Simulation summary

With optB86b-vdW, we obtain for GeSb2Se2Te2 in No. 119 an average volume per atom of 29.5 Å3/atom. Calculations on NiSb in F-43m with DFT (PBEsol) yield an enthalpy of formation of 0.23 eV per atom. Measurements on NiSb (P63/mmc) find a formation enthalpy of -20 kcal/mol (298 K). With WC, we obtain for Na2YTe2F in No. 65 a harmonic average of the effective mass of holes over crystal directions of 0.690 mₑ, an isotropic shear modulus μ (Hill approximation) of 20.15 GPa, a Hill-averaged Young's modulus of 51.46 GPa, a Poisson's ratio from the Hill-averaged bulk and shear moduli of 0.277 and a speed of sound (longitudinal, polycrystalline) of 4.013 km s⁻¹. Calculations on SbB3N4 in No. 12 with rev-vdW-DF2 yield an enthalpy of formation of -0.66 eV per atom. With DFT (PBE), we obtain for SrSnTi2O6 in No. 225 a calculated direct band gap of 1.633 eV. With DFT (PBEsol), we obtain for Lu2Ge2O5 in P-3m1 a calculated band-gap energy of 0.69 eV. With rev-vdW-DF2, we obtain for ZnSnTe2 in No. 187 (remark: doubtful: the gap is so narrow that the bands may be inverted) an electron band mass of 0.49 mₑ. Calculations on ZrSi3C2Ge2 in No. 156 with PET-OMat-S (machine-learned potential) yield an isotropic shear modulus μ (Hill approximation) of 42.04 GPa, a Hill-averaged Young's modulus of 110.6 GPa, a second-order elastic constant C11 of 149.9 GPa, a second-order elastic constant C12 of 72.34 GPa, a second-order elastic constant C13 of 66.23 GPa and a second-order elastic constant C33 of 192.8 GPa. Calculations on TiHfC2 in No. 166 with PET-OMAD-S (machine-learned potential) yield an average volume per atom of 11.1 Å3/atom. Calculations on Cr2SeO6 in No. 136 with PBE+U yield an average volume per atom of 10.2 Å3/atom. Calculations on KLaZr2O6 in No. 123 with PBE0 yield a calculated band-gap energy of 5.25 eV. Calculations on a freestanding sheet of TaSe2 (biaxial strain ε∥ = +1%) with PET-OMat-S (machine-learned potential) yield a lowest zone-centre optic mode frequency (negative when imaginary) of 132.5 1/cm. With DFT (PBEsol), we obtain for BaSrHf2O6 in No. 121 an electron band mass of 0.63 mₑ. Calculations on SnIn in Fd-3m with DFT (PBEsol) yield an enthalpy of formation of 0.00 eV per atom. With optB88-vdW, we obtain for Zr3V3C4 in No. 156 (lattice fixed to that of Zr3Ti3C4) a spin polarization near the Fermi level of 25.18 % and a maximum spin magnetic moment on a single atom of 0.954 μ_B. With Stillinger-Weber (force field), we obtain for a sheet of MoSe2 (+2% biaxial strain in its plane) an energy relative to the unstrained structure of 10.21 meV per atom and an average in-plane stress (tensile positive) of 2.475 N/m. With PET-MAD-S 1.6 (machine-learned potential), we obtain for RuO2 in No. 136 (under biaxial strain of +2.4% in the (001) plane) an average volume per atom of 10.7 Å3/atom. Experimentally, unstrained RuO2 (P42/mnm) has a volume of 10.46 Å³/atom (diffraction). With SevenNet-l3i5 (machine-learned potential), we obtain for CdGe2Te3 in No. 164 an isotropic shear modulus μ (Hill approximation) of 18.78 GPa, a Hill-averaged Young's modulus of 49.58 GPa, a second-order elastic constant C11 of 74.33 GPa, a second-order elastic constant C12 of 28.72 GPa, a second-order elastic constant C13 of 33.99 GPa and a second-order elastic constant C33 of 70.98 GPa. With DFT (PBEsol), we obtain for Cu2ZrN2 in No. 164 an average volume per atom of 10.8 Å3/atom. Calculations on InBeN in No. 14 with DFT (PBEsol) yield a mass per unit volume of 5.801 g/cc, a mean nearest-neighbour distance of 1.877 Å, a lattice constant a of 6.090 Å, a b-axis length of 5.032 Å, a c lattice constant of 5.869 Å and a conventional unit cell angle β of 118.6 degrees. Calculations on BaLaNi2O6 in No. 123 with DFT (PBE) yield a mass per unit volume of 6.932 g/cc, a mean nearest-neighbour distance of 2.092 Å, a lattice constant a of 3.875 Å, a c lattice constant of 7.809 Å and an average Ni-site bond length (6 nearest neighbors) of 1.950 Å. With DFT (LDA), we obtain for tetragonal BaNi2As2 (under biaxial strain of +2.25% in the (001) plane) a Fermi-level density of states of 0.708 states/eV per atom, an energy relative to the unstrained structure of 6.378 meV per atom and an average in-plane stress (tensile positive) of 2.265 GPa. With DFT (PBEsol), we obtain for BiInGa2O6 in No. 146 an enthalpy of formation of -1.62 eV per atom. Calculations on HfZr3Si2Ge2 in No. 6 with optB88-vdW yield an average DOS within approximately ±0.2 eV of the Fermi level of 0.225 states/eV per atom. Calculations on a freestanding sheet of MoSeTe (biaxial strain ε∥ = +1.5%) with RPBE yield a vacuum work function of 4.67 eV. Calculations on L12 TaRh3 with PBEsol+SOC (remark: doubtful: it includes the strain energy of another functional's geometry) yield an enthalpy of formation of -0.61 eV per atom. Calculations on CsRbPdBr5Cl in No. 44 with DFT (r2SCAN) (remark: doubtful) yield an electron band mass of 0.59 mₑ. Calculations on Mg2InAl3O8 in No. 166 with DFT (PBE) (remark: doubtful: it includes the strain energy of another functional's geometry) yield an enthalpy of formation of -2.73 eV per atom. Calculations on SnGeSi6 in No. 160 with DFT (PBE) yield a lattice constant a of 7.987 Å, a c lattice constant of 9.758 Å, a mass per unit volume of 3.325 g/cc and a mean nearest-neighbour distance of 2.422 Å. With HSE06@PBE, we obtain for Sn3SiO8 in No. 71 a calculated direct band gap of 3.268 eV. Calculations on Cd2SeTe in No. 156 (under biaxial strain of +1.6% in the (0001) plane) with DFT (PBE) yield a lattice constant a of 4.604 Å, a c lattice constant of 7.327 Å, a mass per unit volume of 5.325 g/cc, a mean nearest-neighbour distance of 2.748 Å, a shortest Te–neighbor distance in the first coordination shell of 2.843 Å and a maximum first-shell Te–neighbour separation r_max of 2.873 Å. With DFT (PBEsol), we obtain for InGaS3 in No. 155 an electron band mass of 0.07 mₑ.